DFT results

Au3TaS2Te2 [Cmm2], (010)-plane biaxial strain: -1.6%
functional: r²SCAN
average volume per atom: 28 Å3/atom

ordered SnS0.5Se0.5 [P2_1/c]
functional: GGA-PBE
remark: doubtful: it includes the strain energy of another functional's geometry
energy relative to the ordered Pmn21 structure: -0.576 meV/atom

ordered Ga0.5Al0.5N [P3m1], -1% uniaxial strain parallel to [1-100]
functional: MACE-MPA-0 (machine-learned potential)
remark: without LO-TO splitting
ω_max(Γ): 701 cm⁻¹

copper indium diselenide [P6_3/mmc]
functional: GGA-PBE
B0: 45 GPa
expt.: CuInSe2 (I-42d): bulk modulus = 75 GPa

layered lithium niobite, (0001)-plane biaxial strain: +3%
functional: LDA
remark: without LO-TO splitting
ω_max(Γ): 683 cm⁻¹

Mo [I4/mmm]
functional: GGA-PBE
average volume per atom: 16 Å3/atom
expt.: Mo (Im-3m): volume = 15.59 Å³/atom (diffraction)

RuCoNi2 [F-43m], same cell size and shape as MnCoNi2
functional: AM05
net magnetization: 0.8 Bohr magnetons per atom

yttrium monophosphide [Fm-3m]
functional: PET-MAD-S 1.6 (machine-learned potential)
polycrystalline P-wave velocity: 6.097 km/s
transverse acoustic velocity vT in polycrystalline form: 3.718 km/s
Debye temperature from elastic constants: 429.8 K

ordered Sn0.4375Ge0.125Si0.4375 [P3m1], external pressure of 2 GPa
functional: PET-MAD-S 1.6 (machine-learned potential)
average volume per atom: 26 Å3/atom

TaNbO5 [Pmn2_1], (001)-plane biaxial strain: +3%
functional: HSE06@PBE
computed minimum direct band gap: 4.935 eV

CrTaS4 [Cmmm], uniaxially strained by +1.5% along [010], zero transverse strain
functional: GGA-PBEsol
mean nearest-neighbour distance: 2.354 angstrom
shortest Cr nearest-neighbour distance: 2.293 angstrom
distance from Cr to its farthest first-shell neighbor: 2.418 angstrom

K2CoPdF6 [P4/mmm], same cell size and shape as K2CoNiF6
functional: LDA
remark: doubtful: a missing or small moment may come from starting with too little spin, or none
net magnetization: 0.2 Bohr magnetons per atom